Cu3 Hf1 S4 (P-43m) by HSE06 (remark: without LO-TO splitting) → ω_max(Γ) 390 1/cm
Mg5 Se2 Te4 Zn1 (P3m1) by PET-OMAD-S (machine-learned potential) → shear modulus (VRH average) 11.66 GPa, Hill Young's modulus EH 31.82 GPa, C11 59.17 GPa, C12 31.57 GPa, C13 27.34 GPa, C33 62.60 GPa
C1 Ta1 Ti1 (Pmmn), fixed ZrTiC cell by r²SCAN → electronic density of states near the Fermi level (within about 0.2 eV) 0.582 states/eV per atom, unscreened plasma energy averaged over polarisation directions 3.629 eV, direction-averaged ρλ 14.09 10⁻¹⁶ Ω m²
BaAlGaSn2 (I-4m2) by SCAN+rVV10 (remark: doubtful: it includes the strain energy of another functional's geometry) → formation energy from the elements -0.40 eV/atom
Ni2CuAl (I4/mmm) by MACE-MPA-0 (machine-learned potential) → bulk elastic modulus 164 GPa
beta-cristobalite SiO2 (I-42d), +3% uniaxial strain along [100], other dimensions held by HSE06+BSE → lowest direct exciton binding energy 1.318 eV, index of refraction n at a wavelength of 589 nm accounting for electron-hole attraction 1.511; vs experimental value: unstrained SiO2 (cristobalite): refractive index 1.487 (at 589 nm); unstrained SiO2 (α-quartz, P3121): exciton binding energy 0.6 eV (single crystal, approximate, absorption edge minus first exciton peak)
Ag1 K1 O1 S3 Zn3 (Cm) by r²SCAN → formation energy from the elements -0.94 eV/atom
InBPAs (Pmm2) by r²SCAN → formation energy from the elements 0.04 eV/atom
O1 Pb1 (Imm2), ε_biax = -0.8% in the (001) plane by r²SCAN → total energy per atom referenced to zero strain 0.744 meV/atom, mean biaxial stress (tension positive) -0.675 GPa
F1 H1 O1 Th1 (R-3m) by HSE06+D3(BJ) → bulk elastic modulus 70 GPa
Nb1 Pt2 (Immm), ε_biax = -0.8% in the (001) plane by PBEsol → mean atomic volume 15.4 Å³/atom; vs experimental value: unstrained Nb1 Pt2 (Immm): volume 15.60 Å³/atom (diffraction)
Ag2 Se2 Sr1 (I4/mmm) by PBEsol (remark: without LO-TO splitting) → ω_max(Γ) 169 1/cm
Cu2 Rh1 Sc1 (P4/mmm) by HSE06 → Debye temperature ΘD from the average sound velocity 371.5 K
Ca1 Co2 Ge1 P1 (I4mm) by r²SCAN → intrinsic resistivity at 300 K 19.8 uOhm cm
At1 Ba2 Cs1 O6 (R-3) by r²SCAN → mean atomic volume 19.8 Å³/atom
As2 B5 P2 Sb1 (R3m) by LDA → formation energy from the elements -0.04 eV/atom
Na2Cu2SSe (Amm2) by MACE-MPA-0+D3(BJ) (machine-learned potential) → lowest zone-centre optic mode frequency (negative when imaginary) -29.93 1/cm
C2 Cd1 Sn1 Ti4 (P-6m2) by rev-vdW-DF2 (remark: doubtful: it includes the strain energy of another functional's geometry) → formation energy from the elements -0.71 eV/atom
C3 F1 La2 Li1 O9 (P-6m2) by r²SCAN → mean atomic volume 11.8 Å³/atom
Sr2IrZnC (P4/mmm), on the lattice of Sr2IrAuC by r²SCAN → electronic density of states near the Fermi level (within about 0.2 eV) 0.462 states/eV per atom, unscreened plasma energy averaged over polarisation directions 4.479 eV, intraband plasma frequency ωp (E ∥ ab) 3.357 eV, free-carrier plasma energy in the c direction 6.135 eV, direction-averaged ρλ 16.13 10⁻¹⁶ Ω m², ρλ perpendicular to the c-axis 24.55 10⁻¹⁶ Ω m²
δ′-NbN, -1.5% strain applied along the [1-100] axis by HISS → mean atomic volume 10.3 Å³/atom; vs experimental value: unstrained NbN (P63/mmc): volume 10.55 Å³/atom (diffraction)
La2 P4 Sc1 Zr1 (P2/m) by PBEsol → formation energy from the elements -1.52 eV/atom
ZnPd5As (P4/mmm), on the lattice of MgPd5As by MACE-MPA-0 (machine-learned potential) (remark: without LO-TO splitting) → ω_max(Γ) 204 1/cm
Au1 La1 Pd2 (R-3m) by r²SCAN → intrinsic resistivity at 300 K 19.4 uOhm cm
Ag1 Au2 In1 Sr2 (P1) by mBEEF (remark: doubtful: it includes the strain energy of another functional's geometry) → enthalpy of mixing ΔH_mix from the C2/m end members SrAuAg and SrAuIn 16.17 meV/atom
Ni1 O3 Sn1 (R-3) by HISS → magnetization M 0.40 μ_B/atom
Cu1 Hf1 Sn1 (P63mc), +2% axial strain along [1-100] at fixed cross-section by MACE-MPA-0 (machine-learned potential) → total energy per atom referenced to zero strain 4.873 meV/atom, σ (uniaxial, tension positive) 4.050 GPa
V (Pm-3n) by PET-MAD-S 1.6 (machine-learned potential) → mean atomic volume 13.6 Å³/atom; vs experimental value: V (Im-3m): volume 13.88 Å³/atom (diffraction)
Ca4Au2SbP (P2/m), on the lattice of Ca4Au2AsP by PBEsol → lowest zone-centre optic mode frequency (negative when imaginary) -65.09 1/cm
Ga2B4As3N3 (P3m1) by r²SCAN → electronic density of states near the Fermi level (within about 0.4 eV) 0.138 states/eV per atom
As2 Bi1 Cs1 Zn4 (P4/mmm), +2% axial strain along [001] at fixed cross-section by HISS → lowest zone-centre optic mode frequency (negative when imaginary) -25.67 1/cm
H1 In1 Sn1 Sr1 (P3m1) by RPA@r²SCAN → formation energy from the elements -0.42 eV/atom